DFT results

Task: estimate the r2SCAN result for Ti5Ni3 in P4/mmm (remark: the magnetic order is undecided).
Answer: max. atomic moment 0.33 μB, net magnetization 0.00 T, absolute value of the spin polarization at EF 0.00 % and energy advantage of parallel spin alignment over the best alternative arrangement -3 meV per magnetic atom

Task: estimate the r2SCAN result for Dy3MgMn4Si4 in P4mm (remark: 4f moments left out).
Answer: max. atomic moment 3.50 μB, net magnetization 0.00 T, absolute value of the spin polarization at EF 0.00 % and energy advantage of parallel spin alignment over the best alternative arrangement -127 meV per magnetic atom

Q: What does r2SCAN give for TiTcSn₄ in I422, tetragonal?
A: The max. atomic moment is 0.30 μB, the net magnetization is 0.00 T, the absolute value of the spin polarization at EF is 0.00 % and the energy advantage of parallel spin alignment over the best alternative arrangement is -5 meV per magnetic atom.

Task: estimate the r2SCAN result for NpCo₂Ge₂ in I4/mmm, tetragonal.
Answer: max. atomic moment 3.63 μB, net magnetization 0.00 T, absolute value of the spin polarization at EF 0.00 % and energy advantage of parallel spin alignment over the best alternative arrangement -87 meV per magnetic atom

Task: estimate the r²SCAN+U result for NiFe2Ti3(PO4)6 in R3 (remark: the magnetic order is undecided).
Answer: max. atomic moment 3.56 μB, net magnetization 0.16 T and energy advantage of parallel spin alignment over the best alternative arrangement -1 meV per magnetic atom

Q: What does r2SCAN give for La₂Ni₃Ga in P6₃/mmc, hexagonal (remark: the magnetic order is undecided)?
A: The max. atomic moment is 0.30 μB, the net magnetization is 0.03 T, the absolute value of the spin polarization at EF is 18 % and the energy advantage of parallel spin alignment over the best alternative arrangement is 1 meV per magnetic atom.

Measurements on SrRu2O6 (P-31m) find an ordered moment of 1.4 μB (for Ru, roughly).
Task: estimate the r2SCAN result for SrRu₂O₆ in P3̄1m, trigonal.
Answer: max. atomic moment 1.41 μB, net magnetization 0.00 T and energy advantage of parallel spin alignment over the best alternative arrangement -207 meV per magnetic atom

In the lab, RbFeMo2O8 (P-3) shows an ordered moment of 3.9 μB (for Fe).
Task: estimate the r²SCAN+U result for RbFeMo₂O₈ in P3̄m1, trigonal (remark: the magnetic order is undecided).
Answer: max. atomic moment 4.05 μB, net magnetization 0.00 T and energy advantage of parallel spin alignment over the best alternative arrangement 0.0 meV per magnetic atom

Q: What does r2SCAN give for Ag₆(PF₆)F₆ in R3̄, rhombohedral (remark: the magnetic order is undecided)?
A: The max. atomic moment is 0.11 μB, the net magnetization is 0.04 T and the absolute value of the spin polarization at EF is 93 %.

Task: estimate the r²SCAN+rVV10 result for Zr₄AsTe₅ in P3m1, trigonal (remark: the magnetic order is undecided).
Answer: max. atomic moment 0.35 μB, net magnetization 0.00 T, absolute value of the spin polarization at EF 0.00 % and energy advantage of parallel spin alignment over the best alternative arrangement 0.0 meV per magnetic atom

Q: What does r2SCAN give for Zr₄AlN₂ in P6₃/mmc, hexagonal (remark: the magnetic order is undecided)?
A: The max. atomic moment is 0.07 μB and the absolute value of the spin polarization at EF is 30 %.

Q: What does r2SCAN give for quadruple perovskite TmCu₃Fe₄O₁₂ in Im3̄, cubic (remark: 4f moments left out)?
A: The max. atomic moment is 3.34 μB, the net magnetization is 0.85 T, the absolute value of the spin polarization at EF is 75 % and the energy advantage of parallel spin alignment over the best alternative arrangement is 16 meV per magnetic atom.

Task: estimate the r2SCAN result for Ti₅Sn₂ in R3̄m, rhombohedral.
Answer: max. atomic moment 0.99 μB, net magnetization 0.00 T, absolute value of the spin polarization at EF 0.00 % and energy advantage of parallel spin alignment over the best alternative arrangement -39 meV per magnetic atom

Q: What does r2SCAN give for CaMnO₂ in R3̄m, rhombohedral?
A: The max. atomic moment is 4.24 μB, the net magnetization is 0.00 T and the energy advantage of parallel spin alignment over the best alternative arrangement is -20 meV per magnetic atom.

Task: estimate the r²SCAN+U result for Cu₅Mn₇O₁₆ in C2/m, monoclinic.
Answer: max. atomic moment 3.37 μB, net magnetization 0.88 T, absolute value of the spin polarization at EF 100 % and energy advantage of parallel spin alignment over the best alternative arrangement -12 meV per magnetic atom

Q: What does r²SCAN+U give for CaVP2O7 in P-1?
A: The max. atomic moment is 2.31 μB, the net magnetization is 0.00 T and the energy advantage of parallel spin alignment over the best alternative arrangement is -7 meV per magnetic atom.